First-principles data

| formula | space group | method | isotropic modulus of rigidity [GPa] | isotropic Young's modulus [GPa] | isotropic Poisson's ratio | elastic tensor component C11 [GPa] | elastic tensor component C12 [GPa] | elastic tensor component C13 [GPa] | experiment |
|---|---|---|---|---|---|---|---|---|---|
| cubic BGO | I-43d, no. 220 | r2SCAN+D4 | 46.6 | 111 | 0.197 | 127 | 28.6 | 28.6 | C11 = 115.8 GPa (single crystal, 298 K), C12 = 27 GPa (single crystal, 298 K) |
| dimorphite (tetraarsenic trisulfide) | - | vdW-DF-cx | 6.27 | 15.5 | 0.239 | 19.2 | 7.0 | 5.9 | - |
| cubic scandium trifluoride | - | HSEsol | 45.2 | 118 | 0.308 | 269 | 19.5 | 19.5 | - |
| alpha-niobium dioxide | - | DFT (r2SCAN) | 91.1 | 242 | 0.329 | 395 | 125 | 176 | shear modulus = 97.7 GPa (tetragonal, 298 K, Hill average from single-crystal constants, ultrasonic pulse), Poisson's ratio = 0.319 (tetragonal, 296 K, Hill average from single-crystal constants, ultrasonic pulse), C11 = 433 GPa (single crystal, 293 K), C12 = 93 GPa (295 K, ultrasonic velocities), C13 = 171 GPa (low-temperature phase (distorted rutile), at low temperature) |